Within r²SCAN, Nb3In [Pm-3n] is found to have a net magnetic moment of 0.00 μB per atom.
Within r²SCAN, pyrargyrite Ag3SbS3 is found to have a formation energy of -0.21 eV per atom. When it is measured, the formation enthalpy is -141 kJ/mol (at 298 K, by electromotive force measurements).
TiUK2O6 [C2/m] was studied in r²SCAN, where its electronic permittivity equals 4.93, its lowest optical vibration at Γ equals 69 cm⁻¹, its highest vibration at Γ, with the longitudinal shift equals 840 cm⁻¹ and its mean frequency of the polar vibrations equals 128 cm⁻¹.
Within r2SCAN+rVV10, GeNb3Te3 [P6_3/m] is found to have a volume of 24.5 Å³ per atom.
Within r2SCAN, of the electrons alone, at long wavelengths, Na2Ba2UO2S4 [P-1] is found to have a refractive index of 2.170 and a birefringence of 0.306.
BiBrCl2 [C2/m] was studied in r2SCAN+D4, where its net magnetic moment equals 0.00 μB per atom.
Na3VSe3S [R3c] was studied in r2SCAN+rVV10, where its volume equals 23.6 Å³ per atom.
ZrBr2 [P6_3/mmc] was studied in HSE, where its calculated least direct gap equals 1.86 eV.